NiAl in Pmmn, (001) surface, 15.3 Å film
functional: PW91
remark: doubtful: it includes the strain energy of another functional's geometry
surface energy: 1.15 J/m2

arsenic(III) selenide, free-standing 2D crystal
functional: HSEsol
ionization energy: 5.70 eV

triclinic Ir₃Te₄Se₄ in P-1, neutral point defect Te_Ir (site 1 of 3), relative to the pure elements, supercell of 33 atoms
functional: PET-OMAD-S (machine-learned potential)
formation energy: 1.74 eV

orthorhombic WSnS₂Te₂ in Imm2, (110) facet, t_film = 16.1 Å
functional: PBEsol
work function: 4.90 eV

LiAlC in F-43m
functional: PBEsol
birefringence (extraordinary less ordinary index): 0.000

orthorhombic Th₃In₅ in Cmcm, point defect Cd_In (site 2 of 3), on 1 of 20 sublattice sites
functional: r2SCAN
substitution energy: 0.45 eV

rhombohedral sodium bismuth disulfide in R-3m, (11-20) facet, t_film = 4.0 Å
functional: HSE06@PBE
electron affinity: 2.32 eV

TaSiAs in P4/nmm, Al substituting for Si, 1 in 8
functional: AM05
remark: doubtful: it includes the strain energy of another functional's geometry
substitution energy: 0.67 eV

monoclinic W₂Mo₂S₂Te₅Se in Pm
functional: PET-OMAD-S+D3(BJ) (machine-learned potential)
shear modulus (Hill average): 42.25 GPa
Young's modulus (Hill average): 104.9 GPa
highest zone-centre vibration of the computed cell: 397.5 cm⁻¹
energy of mixing from WMoSSe3 and WMoSTe3 in the Pmn21 structure: -6.440 meV/atom
Poisson's ratio (Hill average): 0.241

ZnCdSe2 in P-4m2
functional: PBE
calculated band gap: 0.69 eV
measured: ZnCdSe2 (alloy, F-43m): band gap 2.1 eV (experimental value quoted from Adachi's 2009 compilation)

monoclinic Sn₃SSe₅ in Cm
functional: PBE+D3(BJ)
formation energy: -0.40 eV/atom

Ag3AsS3 in R3c, Si substituting for As, 1 in 4
functional: PBEsol
lattice constant a: 10.24 Å
lattice constant c: 9.284 Å
mean distance from the doped site to its 3 nearest neighbours: 2.213 Å
change in volume per atom: -1.853 %

Al3Ga3As4Sb2 in Cm
functional: AM05
calculated band gap: 0.67 eV

rhombohedral Ti₂CN in R-3m, (10-10) facet, t_film = 5.2 Å
functional: PBEsol
mean distance to the nearest neighbour: 1.944 Å
distance between the film's outermost nuclei: 4.179 Å
shortest distance between two atoms: 1.915 Å

zinc-blende cadmium(II) selenide in F-43m
functional: Stillinger-Weber (force field)
volume: 27.7 Å³/atom
measured: CdSe (P63mc): volume 28.05 Å³/atom (diffraction)

trigonal ordered MoSe₀.₂₅Te₁.₇₅ in P3m1
functional: rev-vdW-DF2
lattice constant a: 3.505 Å
lattice constant c: 27.87 Å